Q: What does r2SCAN+rVV10 give for cubic Ba$_{2}$FeWO$_{6}$ (space group Fm$\bar{3}$m, #225) (+2% (001) biaxial strain)?
A: The net magnetic moment μ is 0.40 μB/atom.

Q: What does DFT-PBEsol give for RbCuAlN2 (space group P-4m2) (+0.5% biaxial strain in the (001) plane)?
A: The net magnetic moment μ is 0.12 μB/atom.

Q: What does DFT (r2SCAN) give for orthorhombic Sb₂TiAlO₆ (space group Pmm2, no. 25) (lattice fixed to that of Sb₂TiFeO₆)?
A: The net magnetic moment μ is 0.08 μB/atom.

Task: estimate the LAK result for tetragonal Co$_{2}$PdPtCu$_{4}$ (space group P4mm, #99) (5 GPa).
Answer: net magnetic moment μ 0.51 μB/atom

Q: What does DFT (LDA) give for trigonal CuZn$_{3}$O$_{4}$ (space group P3m1, #156)?
A: The net magnetic moment μ is 0.00 μB/atom.

Task: estimate the DFT (LDA) result for cubic praseodymium mononitride (space group Fm$\bar{3}$m, #225) (ε$_{biax}$ = +1% in the (001) plane, all other strains zero).
Answer: net magnetic moment μ 0.89 μB/atom

Task: estimate the DFT (LDA) result for LiNbO3-type TiFeO$_{3}$ (ε$_{biax}$ = +2.25% in the (0001) plane, all other strains zero).
Answer: net magnetic moment μ 0.80 μB/atom

Q: What does WC give for tetragonal Sr$_{2}$RuTaO$_{6}$ (space group P4/mmm, #123)?
A: The net magnetic moment μ is 0.10 μB/atom.

Q: What does DFT-PBE give for rhombohedral MgFeO$_{2}$ (space group R$\bar{3}$m, #166) (+1% uniaxial deformation along [1$\bar{1}$00])?
A: The net magnetic moment μ is 1.00 μB/atom.

Task: estimate the DFT-PBEsol result for tetragonal MnNi$_{2}$Sb (space group P4$_{2}$/mmc, #131) (remark: not the ground state).
Answer: net magnetic moment μ 1.06 μB/atom
Measurements on MnNi2Sb (Fm-3m) find a saturation moment per atom of 0.8175 μB (low-temperature magnetization).

Task: estimate the optB88-vdW result for orthorhombic YHf$_{2}$V (space group Pmm2, #25).
Answer: net magnetic moment μ 0.37 μB/atom

Task: estimate the DFT (LDA) result for cubic antiperovskite Fe$_{3}$ZnC.
Answer: net magnetic moment μ 0.82 μB/atom

Q: What does DFT (r2SCAN) give for CaFeTaO5 (space group C2/c)?
A: The net magnetic moment μ is 0.00 μB/atom.

Task: estimate the DFT-PBEsol result for L12 Ni$_{3}$Fe (+2% (001) biaxial strain).
Answer: net magnetic moment μ 1.17 μB/atom
Experiment gives unstrained Ni3Fe (Cu3Au type, Pm-3m) a saturation moment per atom of 1.2 μB (ordered, approximate).

Task: estimate the rVV10 result for trigonal Co₂AsBr (space group P3m1, no. 156) (4 GPa).
Answer: net magnetic moment μ 0.37 μB/atom

Task: estimate the DFT-PBE result for monoclinic MnFeGaAs (space group P2$_{1}$, #4) (+2.25% (010) biaxial strain).
Answer: net magnetic moment μ 0.77 μB/atom

Q: What does DFT-PBEsol give for hexagonal MnFeGe (space group P6$_{3}$/mmc, #194) (-1% (0001) biaxial strain)?
A: The net magnetic moment μ is 0.94 μB/atom.

Task: estimate the DFT (LDA) result for hexagonal TiReS$_{2}$Te$_{2}$ (space group P$\bar{6}$m2, #187).
Answer: net magnetic moment μ 0.06 μB/atom

Q: What does DFT-PBE give for γ′-Fe4C (space group Pm-3m) (+1.5% uniaxial strain along [111])?
A: The net magnetic moment μ is 1.64 μB/atom.

Task: estimate the DFT (r2SCAN) result for Fe3NiO (space group Pm-3m).
Answer: net magnetic moment μ 1.62 μB/atom

Q: What does DFT-PBEsol give for Ni (space group Im-3m)?
A: The net magnetic moment μ is 0.55 μB/atom.
Experimentally, Ni (bcc, Im-3m) has a saturation moment per atom of 0.52 μB (film, grown on GaAs(100), thickness up to 3.5 nm).

Task: estimate the DFT-PBE result for HfRuTi2O8 (space group P2).
Answer: net magnetic moment μ 0.17 μB/atom

Q: What does DFT-PBEsol give for orthorhombic Co$_{3}$Cu$_{3}$Sn$_{2}$ (space group Amm2, #38) (-3% (001) biaxial strain)?
A: The net magnetic moment μ is 0.26 μB/atom.

Task: estimate the DFT-PBEsol result for tetragonal manganese(II) sulfide (space group I$\bar{4}$m2, #119).
Answer: net magnetic moment μ 0.00 μB/atom

Q: What does RPBE give for monoclinic HfVO$_{4}$ (space group Pc, #7)?
A: The net magnetic moment μ is 0.17 μB/atom.

Q: What does DFT-PBEsol give for RhCo7 (space group C2/m) (-1% uniaxial strain along [001])?
A: The net magnetic moment μ is 1.53 μB/atom.

Q: What does DFT-PBE give for BiVNiO₆ (space group Cc, no. 9)?
A: The net magnetic moment μ is 0.22 μB/atom.

Q: What does DFT-PBE give for alpha-iron?
A: The net magnetic moment μ is 2.16 μB/atom.
As measured, it has a saturation moment per atom of 2.22 μB (magnetization).

Task: estimate the PBE+D3(BJ) result for trigonal VSnS$_{3}$Se (space group P3m1, #156) (+3.6% shear, axes [11$\bar{2}$0] and [1$\bar{1}$00]).
Answer: net magnetic moment μ 0.17 μB/atom

Task: estimate the DFT-PBE result for rhombohedral Fe$_{2}$Ni$_{3}$ (space group R$\bar{3}$m, #166) (+0.75% (0001) biaxial strain).
Answer: net magnetic moment μ 1.39 μB/atom
Experimentally, unstrained Fe0.4Ni0.6 (alloy, Fm-3m) has a saturation moment per atom of 1.45 μB.

Task: estimate the WC result for orthorhombic NbV$_{3}$O$_{8}$ (space group Cmmm, #65).
Answer: net magnetic moment μ 0.33 μB/atom

Q: What does DFT-PBE give for orthorhombic CoMn$_{3}$B$_{2}$ (space group Fmm2, #42)?
A: The net magnetic moment μ is 0.48 μB/atom.